First-principles data

With PBEsol, we obtain for the (010) surface of TiSi [Cmmm] (16.4 Å film) a surface energy per unit area of 1.40 J/m².

Calculations on S incorporated on the As sublattice (S(As)) in ordered In0.25Al0.75As0.25P0.25Sb0.5 [#25] (1-in-4 replacement) with r²SCAN yield a substitution energy E_sub of 0.55 eV.

Calculations on AuAg (10-10) [#166] (6.8 Å thick film) with PBE yield a mean nearest-neighbor separation of 2.838 Å, a film thickness (nucleus to nucleus) of 5.623 Å and a separation of the closest pair of atoms of 2.819 Å.

With PBEsol, we obtain for a (11-20) film of ordered Mg0.5Zn0.5O (~8 Å thick ({110} of the parent cubic lattice), outermost Mg replaced by Ni) an ionisation energy of 5.17 eV.

With PBEsol, we obtain for ordered PbSe0.5Te0.5 (11-20) [#166] (6.7 Å thick film) a WF of 4.46 eV.

Calculations on P incorporated on the O sublattice (P(O)) (site 1 of 5) in HfWO5 [#26] (5% P-doped) with PBEsol yield a unit cell dimension a of 3.700 Å, a b of 5.862 Å, a cell parameter along the c axis of 11.96 Å, a ⟨d⟩ from the doped site to its 2 NNs of 2.449 Å and a ΔV_atom/V_atom of -3.580 %.

With PBE+D3, we obtain for the (11-20) surface of AgAuIn2O4 [P-6m2] (4.9 Å film) (remark: doubtful: it includes the strain energy of another functional's geometry) a surface energy per unit area of 1.30 J/m².

In experiments on BaZrO3 (Pm-3m), the Debye temperature is 544 K (from elastic constants, ultrasonic pulse echo). With MACE-MPA-0 (machine-learned potential), we obtain for cubic BaZrO3 [#221] an aggregate compressional wave velocity VP of 6.652 km/s, a S-wave velocity of the polycrystalline material of 3.788 km/s and a Debye temperature from elastic wave velocities of 503.6 K.

Calculations on B8As4Bi3Sb [I-4m2] with PET-OMat-S (machine-learned potential) yield an enthalpy of formation of 0.46 eV per atom.

With PBE, we obtain for V2N (110) [#141] (5.6 Å thick film) an electronic DOS in a window of about ±0.2 eV centered on the Fermi energy of 1.050 states/eV per atom.

Calculations on O incorporated on the C sublattice (O(C)) in Hf2CN [#166] (1-in-7 replacement) with SevenNet-0 (machine-learned potential) yield a substitution energy E_sub of -2.76 eV.

With r²SCAN, we obtain for a neutral Pt-on-Y antisite in YPtBi [F-43m] (24-atom cell, from the pure elements) a defect formation energy of 4.93 eV.